Computed values

Crystal & Symmetry & Case & Method & Result & measured \\
\hline
Si$_{5}$C & P-6m2, #187 & under uniaxial strain of -3% in the [1-100] direction & DFT (r2SCAN) & unit-cell parameter a 3.505 Å; lattice constant c 18.14 Å; calculated density 2.573 g/cm3; mean nearest-neighbor separation 2.111 Å; d$_{min}$(C–first shell) 1.922 Å; longest center-to-vertex distance in the C coordination polyhedron 2.139 Å & - \\
α-SnS & - & - & DFT (r2SCAN) & unit-cell parameter a 11.34 Å; b-axis length 3.955 Å; lattice constant c 4.548 Å; calculated density 4.910 g/cm3; mean nearest-neighbor separation 2.638 Å; d$_{min}$(Sn–first shell) 2.638 Å & a = 11.2, b = 3.987, c = 4.334 Å (diffraction, on the paper's own axes), density = 5.08 g/cm³ (orthorhombic) \\
ordered Ga$_{0.5}$Al$_{0.5}$Sb & R3m, #160 & (0001) plane strained biaxially by +1.2% & DFT (r2SCAN) & unit-cell parameter a 4.409 Å; lattice constant c 21.21 Å; calculated density 4.746 g/cm3; mean nearest-neighbor separation 2.671 Å; d$_{min}$(Ga–first shell) 2.664 Å; longest center-to-vertex distance in the Ga coordination polyhedron 2.688 Å & - \\
δ-GaSe & P63mc & -2% uniaxial strain along [1-100] & r²SCAN+D3(BJ) & unit-cell parameter a 3.704 Å; lattice constant c 32.30 Å; calculated density 5.084 g/cm3; mean nearest-neighbor separation 2.434 Å; d$_{min}$(Se–first shell) 2.438 Å; longest center-to-vertex distance in the Se coordination polyhedron 2.452 Å & unstrained GaSe (phase not stated): density = 5.03 g/cm³ (298 K); unstrained GaSe (δ, P63mc): a = 3.755, c = 31.99 Å (single crystal, X-ray diffraction) \\
SrCu4As2 & R-3m & - & DFT (r2SCAN) & unit-cell parameter a 4.157 Å; lattice constant c 23.62 Å; calculated density 6.931 g/cm3; mean nearest-neighbor separation 2.538 Å & a = 4.203, c = 23.452 Å (diffraction) \\
ordered Mg$_{0.5}$Hg$_{0.5}$Se & I-42d, #122 & - & hybrid DFT (HSE06) & unit-cell parameter a 6.045 Å; lattice constant c 12.19 Å; calculated density 5.709 g/cm3; mean nearest-neighbor separation 2.602 Å; mean Hg–neighbor distance (4 nearest neighbors) 2.674 Å & - \\
Pb$_{3}$S$_{2}$Se & Immm, #71 & - & DFT (r2SCAN) & unit-cell parameter a 4.270 Å; b-axis length 6.050 Å; lattice constant c 12.82 Å; calculated density 7.670 g/cm3; mean nearest-neighbor separation 2.991 Å & - \\
In$_{7}$As$_{2}$Sb$_{5}$ & R3m, #160 & under uniaxial strain of -1.5% in the [11-20] direction & DFT (PBEsol) & unit-cell parameter a 4.534 Å; lattice constant c 77.72 Å; calculated density 5.687 g/cm3; mean nearest-neighbor separation 2.734 Å; d$_{min}$(Sb–first shell) 2.788 Å; longest center-to-vertex distance in the Sb coordination polyhedron 2.833 Å & - \\